Computed values

Compound & Symmetry & System & Functional & Remark & Result & experimental value \\
\hline
orthorhombic Co7Ni2 & Immm & +1% (100) biaxial strain & SevenNet-0 (machine-learned potential) & - & strain energy per atom 1.857 meV/atom; average in-plane stress (σ_xx + σ_yy)/2 (tensile > 0) 2.798 GPa & - \\
tetragonal AlCuMg2Te4 & I-42m & - & r2SCAN & - & effective mass of electrons 0.18 mₑ & - \\
CuInSnS4 & Imma & - & r2SCAN & - & volume 21 Å³/atom & - \\
Co3Pt & I4/mmm & - & PBEsol & - & volume 12 Å³/atom & - \\
monoclinic InBNP & C2/m & - & r²SCAN+rVV10 & - & hole conductivity effective mass (directional harmonic mean) 0.417 mₑ; G_Hill 39.94 GPa; Young's modulus (Voigt–Reuss–Hill average) 106.2 GPa; Poisson's ratio (Voigt–Reuss–Hill average) 0.329 & - \\
CdZn4Se3Te2 & Cm & +0.8% biaxial strain in the (001) plane & HSE06 & doubtful & hole conductivity effective mass (directional harmonic mean) 0.298 mₑ & - \\
tetragonal ZrAgNO & P4/mmm & - & r2SCAN & - & density of states N(E) averaged over approximately E_F ± 0.2 eV 0.227 states/eV per atom; Fermi velocity averaged over the Fermi surface 6.100 10⁵ m/s & - \\
monoclinic NpNa5O6 & C2/m & +0.75% (100) biaxial strain & PBEsol & - & lowest zone-center optical phonon frequency (negative if imaginary) 52.88 cm⁻¹; mean high-frequency relative permittivity 3.395; zero-frequency electronic refractive index (directional average) 1.843 & - \\
As2SSe2 & C2/m & - & vdW-DF-cx & - & effective mass of electrons 0.12 mₑ & - \\
Sr4MgS5 & I4/mmm & - & HSE06 & - & calculated smallest direct gap 3.266 eV & - \\
AgMgInTe3 & Cm & - & MACE-MPA-0 (machine-learned potential) & - & G_Hill 11.18 GPa; Young's modulus (Voigt–Reuss–Hill average) 30.27 GPa; Poisson's ratio (Voigt–Reuss–Hill average) 0.353; polycrystalline longitudinal elastic wave velocity v_l 3.145 km/s; polycrystalline shear wave velocity 1.497 km/s; θ_D from the mean sound velocity 153.4 K & - \\
tetragonal MnS & I-4m2 & - & HSE03 & - & volume 22 Å³/atom & MnS (F-43m): volume 21.95 Å³/atom (diffraction) \\
tetragonal MoTaTi2 & P4/mmm & - & EAM (force field) & - & lowest zone-center optical phonon frequency (negative if imaginary) 127.7 cm⁻¹ & - \\
tetragonal CdK2H4 & I4/mmm & - & HSE06@PBE & - & calculated smallest direct gap 3.772 eV & - \\
Ti3Si4C7 & R3m & at 4.5 GPa & PBEsol & - & median optical transition energy 3.677 eV & - \\
cubic PbCs2F6 & Fm-3m & - & r2SCAN & - & lowest zone-center optical phonon frequency (negative if imaginary) 43.36 cm⁻¹; mean high-frequency relative permittivity 2.144; zero-frequency electronic refractive index (directional average) 1.464; n_e − n_o 0.000 & - \\
rhombohedral Pt2VS6 & R-3 & alternating spin-up and spin-down (0001) planes & r²SCAN+rVV10 & - & volume 18 Å³/atom & - \\
rhombohedral AlK3F6 & R-3 & - & HSE06 & - & E_f -3.3 eV/atom & AlK3F6 (I41/a): formation enthalpy -3358.1 kJ/mol \\
rhombohedral MoLa2MgO6 & R-3 & - & PBEsol & - & calculated band-gap energy 0.0 eV & - \\
coronene (C24H12) & - & 2 GPa & HISS & - & calculated band-gap energy 2.9 eV & C24H12 (P21/c): optical gap 2.8 eV (film, 100 nm, electron energy-loss spectroscopy) \\
Na4IrS4 & C2/m & - & HSE06 & not the ground state & volume 22 Å³/atom & - \\
tetragonal Mn5Ca5O13 & P4/m & - & r2SCAN & not the ground state & volume 11 Å³/atom & - \\
CoCl3 & C2/m & - & QSGW & - & calculated smallest direct gap 4.678 eV; median optical transition energy 8.862 eV & - \\
CrNb4 & C2/m & - & MACE-MPA-0 (machine-learned potential) & - & E_f 0.1 eV/atom & - \\
cubic Co5Zr & F-43m & - & HISS & - & magnetic moment per atom 1.3 μB per atom & - \\
orthorhombic Fe5Pt6Co & Cmmm & - & OFR2 & - & density of states N(E) averaged over approximately E_F ± 0.4 eV 0.677 states/eV per atom; spin polarization near the Fermi level -39.67 %; largest on-site spin moment 3.055 μ_B & - \\
RbBiSTe & R3m & - & optPBE-vdW & doubtful & hole conductivity effective mass (directional harmonic mean) 0.375 mₑ & - \\
monoclinic TaCrMg2N4 & P2/m & [100] axis strained by +1.5%, remaining dimensions unchanged & PBEsol & - & magnetic moment per atom 0.0 μB per atom & - \\
orthorhombic GaLaO3 & Imma & - & HSEsol & - & calculated band-gap energy 5.3 eV & GaLaO3 (Pnma): band gap 4.4 eV \\
monoclinic SnTaZrS6 & Cm & -1% (001) biaxial strain & rev-vdW-DF2 & - & density of states N(E) averaged over approximately E_F ± 0.2 eV 0.240 states/eV per atom; strain energy per atom 1.262 meV/atom; average in-plane stress (σ_xx + σ_yy)/2 (tensile > 0) -0.867 GPa & - \\
rhombohedral BaB2HfO6 & R-3 & - & PBEsol & - & effective mass of electrons 1.06 mₑ & - \\
orthorhombic GaAuCa & Pnma & +1.8% shear deformation between [001] and [100] & MACE-MPA-0 (machine-learned potential) & - & strain energy per atom 0.421 meV/atom; shear stress 0.343 GPa & - \\